DFT results

Formula & Space group & System & Theory & Remark & Maximum zone-center phonon frequency (no LO-TO splitting) [cm^-1] & experiment \\
\hline
Ga$_2$Al$_3$P$_5$ & I$\bar{4}$m2, no. 119 & - & PET-MAD-S 1.6 (machine-learned potential) & without LO-TO splitting & 482 & - \\
CdAg$_5$ & F$\bar{4}$3m, no. 216 & - & DFT-PBEsol & without LO-TO splitting & 278 & - \\
In$_6$GaAlSb$_8$ & R3m, no. 160 & - & DFT-PBEsol & without LO-TO splitting & 305 & - \\
Ba$_3$Zr$_2$SnO$_9$ & P$\bar{3}$m1, no. 164 & - & DFT-r2SCAN & without LO-TO splitting & 783 & - \\
CrB-type YGe & Cmcm, no. 63 & - & HSEsol & without LO-TO splitting & 219 & - \\
CoNi$_2$ & I4/mmm, no. 139 & -0.5% equibiaxial strain in (001) & SevenNet-0 (machine-learned potential) & without LO-TO splitting & 271 & - \\
Pt2Mo-type MoNi$_2$ & Immm, no. 71 & - & DFT-r2SCAN & without LO-TO splitting & 258 & - \\
8H-silicon carbide & P6$_3$mc, no. 186 & uniaxially strained by -1.5% along [1$\bar{1}$00] & r²SCAN+D3(BJ)-ATM & without LO-TO splitting & 979 & unstrained SiC (3-layer polytype, F-43m): highest zone-centre phonon = 795 cm⁻¹ (Raman) \\
half-Heusler ZrCoAs & - & -2.4% equibiaxial strain in (001) & PET-OMat-S (machine-learned potential) & without LO-TO splitting & 264 & - \\
PtSiS & Pca21 & at 5 GPa & DFT-r2SCAN & without LO-TO splitting & 468 & - \\
MgSc2Ti & P4/mmm & - & DFT (LDA) & without LO-TO splitting & 264 & - \\
K2SnBr4 & C2/m & - & DFT-HSE06 & without LO-TO splitting & 136 & - \\
LaCuAl$_3$ & I4mm, no. 107 & - & PET-OMat-S (machine-learned potential) & without LO-TO splitting & 321 & - \\
TiSn$_3$Se$_8$ & P2/m, no. 10 & uniaxially strained by +3.6% along [100] & rVV10 & without LO-TO splitting & 238 & - \\
Cr$_6$O & P$\bar{3}$1m, no. 162 & - & PET-OMAD-S (machine-learned potential) & without LO-TO splitting & 618 & - \\
Ge$_5$S$_2$Se$_6$Te$_2$ & P3m1, no. 156 & - & rVV10 & without LO-TO splitting & 321 & - \\
Ru2PtAl3 & Cmmm & - & HSE03 & without LO-TO splitting & 354 & - \\
TlAlSSe & Pm, no. 6 & - & PET-MAD-S 1.6+D3(BJ) (machine-learned potential) & without LO-TO splitting & 443 & - \\
Y2SnS4 & C2/m & - & DFT (LDA) & without LO-TO splitting & 299 & - \\
InGa$_3$AsBi$_3$ & Amm2, no. 38 & +1% equibiaxial strain in (001) & DFT-r2SCAN & without LO-TO splitting & 210 & - \\
NbCoGa$_2$ & P4/mmm, no. 123 & lattice fixed to that of VCoGa$_2$ & PET-OMat-S (machine-learned potential) & without LO-TO splitting & 285 & - \\
Ga$_3$BP$_4$ & P$\bar{4}$m2, no. 115 & - & DFT-r2SCAN & without LO-TO splitting & 645 & - \\
GaAl$_3$N$_3$P & Amm2, no. 38 & - & PET-OMat-S (machine-learned potential) & without LO-TO splitting & 584 & - \\
LaNiSb & P6$_3$/mmc, no. 194 & - & optB88-vdW & without LO-TO splitting & 220 & - \\